[HSE06 hybrid DFT] Pb₃GeO₄ (I4mm): volume = 20 Å³ per atom
[HSE06 hybrid DFT] Mo₃WSe₁₂ (P-1): volume = 23 Å³ per atom
[r2SCAN meta-GGA] Fe4Ga4SiGe (C2/m) (remark: not the ground state): mean distance from Ge to its 6 nearest neighbours = 2.438 Å, mean distance from Si to its 6 nearest neighbours = 2.387 Å
[r2SCAN meta-GGA] gallium oxide (R-3): density = 6.117 g/cm³, mean distance to the nearest neighbour = 1.918 Å, lattice constant a = 5.038 Å, lattice constant c = 13.89 Å, mean distance from the Ga site to its 6 nearest neighbours = 2.012 Å [experimental value: Ga2O3 (hexagonal): density 6.44 g/cm³]
[r2SCAN meta-GGA] Mg₂CdSc₆In₃ (C2/m), +1.2% equibiaxial strain in (100): volume = 23 Å³ per atom
[DFT (PBEsol)] Ge₂CdS₂Te (P3m1) (remark: without LO-TO splitting): highest zone-center phonon frequency = 232 cm⁻¹
[AM05] RhPt2Al4 (R-3m): density of states within about 0.2 eV of the Fermi level = 0.151 states/eV per atom
[HISS+SOC] SrLaSbS (R3m), same cell size and shape as SrLaAsS: calculated smallest direct gap = 0.971 eV
[DFT (PBEsol)] AgZrZnSn (Pmmm): resistivity at 300 K = 15 μΩ cm
[SevenNet-0 (machine-learned potential)] CoPt₃O₆ (Cmmm), P = 8 GPa (remark: not the ground state): lowest optical phonon at the zone centre (negative if imaginary) = 74.71 cm⁻¹
[DFT (PBEsol)] Ni₂SnSb (P-6m2), +1.2% equibiaxial strain in (0001): volume = 17 Å³ per atom
[DFT (PBEsol)] GaAlBAs₃ (P3m1), +1.5% equibiaxial strain in (0001): volume = 20 Å³ per atom
[rev-vdW-DF2] Ru₄NiPdAl₄ (Amm2), -1.5% axial strain along [001] at fixed cross-section: density of states within about 0.2 eV of the Fermi level = 1.040 states/eV per atom
[optB88-vdW] MnIrTe (F-43m): volume = 20 Å³ per atom
[DFT (PBEsol)] TaRu₅ (Cmmm): lowest optical phonon at the zone centre (negative if imaginary) = 105.6 cm⁻¹
[DFT (PBEsol)] LiBa₂CuO₄ (P4/mmm): volume = 15 Å³ per atom
[r2SCAN meta-GGA] TiNbMoAl (P4mm), shear strain of +5.4% between the [001] and [110] directions: lowest optical phonon at the zone centre (negative if imaginary) = 156.0 cm⁻¹
[r2SCAN-L] Pt2AuCu (P4/mmm): volume = 15 Å³ per atom
[r2SCAN meta-GGA] CuHg2GaSe2S2 (P1): density = 6.649 g/cm³, mean distance to the nearest neighbour = 2.389 Å, lattice constant a = 5.793 Å, lattice constant b = 5.796 Å, lattice constant c = 6.921 Å, mean distance from Se to its 4 nearest neighbours = 2.552 Å
[DFT-LDA] fluorite-type lead dioxide: density of states within about 0.2 eV of the Fermi level = 0.246 states/eV per atom, mean Fermi velocity = 2.225 10⁵ m/s, energy relative to the Pnnm structure = 69.19 meV/atom
[DFT-LDA] Tl₃Ga₃SeS₂Te₃ (P1) (remark: doubtful: the gap is so narrow that the bands may be inverted): hole mass (harmonic mean over directions) = 0.215 m_e
[HSE06 hybrid DFT] La₅LuBi₂O₆ (Cm): mean electron effective mass = 1.37 electron masses
[HSE06 hybrid DFT] CaLa₂SiN (P4/mmm): formation energy = -0.9 eV per atom
[r2SCAN meta-GGA] V₃AgCu (I4mm): density = 7.887 g/cm³, mean distance to the nearest neighbour = 2.566 Å, lattice constant a = 3.042 Å, lattice constant c = 14.75 Å, mean distance from the Ag site to its 14 nearest neighbours = 2.841 Å
[r2SCAN meta-GGA] CaCrO4 (I41/amd): volume = 14 Å³ per atom [experimental value: volume 13.89 Å³/atom (diffraction)]
[r2SCAN meta-GGA] Li2PbSe2 (P-3m1): formation energy = -1.1 eV per atom
[PBEsol+DMFT] TiPdIn (Cmcm), on the lattice of HfPdIn: calculated band gap = 0.0 eV
[DFT-LDA] Sn₄SiGe₅ (Cm): formation energy = 0.1 eV per atom
[DFT (PBEsol)] TaInS2 (P-6m2), -1.2% uniaxial strain along [0001]: density of states within about 0.2 eV of the Fermi level = 0.310 states/eV per atom, mean Fermi velocity = 4.843 10⁵ m/s, Drude plasma energy (mean over directions) = 3.287 eV, Drude plasma energy (in the basal plane) = 3.484 eV, Drude plasma energy (along c) = 2.851 eV, resistivity times mean free path, ρλ (mean over directions) = 24.67 10⁻¹⁶ Ω m²
[r2SCAN meta-GGA] PtGaAgZn (P4mm): density of states within about 0.2 eV of the Fermi level = 0.321 states/eV per atom, Drude plasma energy (mean over directions) = 8.095 eV, Drude plasma energy (in the basal plane) = 8.377 eV, Drude plasma energy (along c) = 7.498 eV, resistivity times mean free path, ρλ (mean over directions) = 8.711 10⁻¹⁶ Ω m², resistivity times mean free path, ρλ (in the basal plane) = 8.046 10⁻¹⁶ Ω m²
[DD-RSH-CAM] YAlN2 (P3m1), -3% uniaxial strain along [1-100]: calculated smallest direct gap = 3.873 eV
[r2SCAN meta-GGA] MgTe (Fm-3m), at 2 GPa: lattice constant a = 5.872 Å, density = 4.984 g/cm³, mean distance to the nearest neighbour = 2.936 Å, shortest distance from Mg to its first shell of neighbours = 2.936 Å, longest distance from Mg to its first shell of neighbours = 2.936 Å, change in volume = -3.591 % [experimental value: MgTe (wurtzite, P63mc) at ambient pressure: density 3.85 g/cm³]